DFT results

Boltzmann equation in r2SCAN, with Si's mass set to 72.6 gives monoclinic ordered BeSiAs1.5P0.5 [C2, no. 5] (temperature: 300, mass of: Si, mass: 72.6) a wave-like tunneling fraction of the lattice thermal conductivity at 300 K from the Boltzmann transport equation in r2SCAN with the mass of one element altered of 0.06 %, a 4-phonon to total scattering rate ratio τ_4ph⁻¹/τ_tot⁻¹ for heat-carrying modes with one element's mass rescaled (phonon BTE, r2SCAN, 300 K) of 5.6 %, a Λ50 at 300 K (phonon BTE, r2SCAN, mass of one element changed) of 347.4 nm, a lattice thermal conductivity along the a axis at 300 K from the Boltzmann transport equation in r2SCAN with the atomic mass of one element changed of 54.22 W/mK, a b-direction κph at 300 K from the Peierls–Boltzmann equation at the r²SCAN level, with one element assigned a different atomic mass of 53.48 W/mK and a phonon thermal conductivity in the c direction at 300 K from the BTE with r2SCAN force constants and one element assigned a different mass of 53.33 W/mK.
r²SCAN gives orthorhombic Gd2NaSe3 [Immm, no. 71] a theoretical density of 6.33 g/cm3, an energy above the convex hull of competing phases of 11 meV atom⁻¹, a cohesion energy of 4.76 eV atom⁻¹ and a density of states at the Fermi level of 0.36 per eV per atom.
r²SCAN predicts that hexagonal CIrV2 [P63/mmc, no. 194] has an atomic volume of 11 Å³ per atom.
HSE gives rhombohedral AlO6Y3 [R-3, no. 148] a calculated minimum vertical gap between the valence and conduction bands of 6.41 eV, a theoretical density of 4.99 g/cm3 and an energy above the convex hull of competing phases of 55 meV atom⁻¹.
r2SCAN+rVV10 gives the (2 0 1) surface of monoclinic Bi3Se2Te2 [C2/m, no. 12] a vacuum work function of 4.4 eV.
r²SCAN predicts that orthorhombic BGaO4Sr [Ccc2, no. 37] has an atomic volume of 15 Å³ per atom. Measurements on BGaO4Sr (Pccn) find a volume of 14.18 Å³/atom (diffraction).
Boltzmann equation in r2SCAN+rVV10 predicts that AgTe2 [Pa-3] (remark: without scattering by electrons; metallic, and in good metals electrons carry most of the heat; the lattice part leaves out scattering by electrons, so may be too high) has a max-to-min anisotropy ratio of the phonon thermal conductivity at 300 K from r²SCAN BTE calculations of 1.00, a smallest eigenvalue of the κL tensor at 300 K (r2SCAN-BTE) of 0.88 W/mK and a direction-averaged lattice thermal conductivity κL at 300 K from dispersion-corrected r2SCAN of 0.88 W/mK.
r2SCAN+U predicts that tetragonal Ca2CoO7Si2 [P-421m, no. 113] has a total magnetic moment per atom of 0.0 μB/atom.